First-principles data

Calculations on dicalcium cuprate (Immm, #71) with SevenNet-0 (machine-learned potential) yield a volume per atom of 12.8 A^3/atom. Experimentally, it has a volume of 12.56 Å³/atom (diffraction).

Calculations on Ga2V2O7 (C2/m) with SevenNet-0 (machine-learned potential) yield a volume per atom of 12.1 A^3/atom.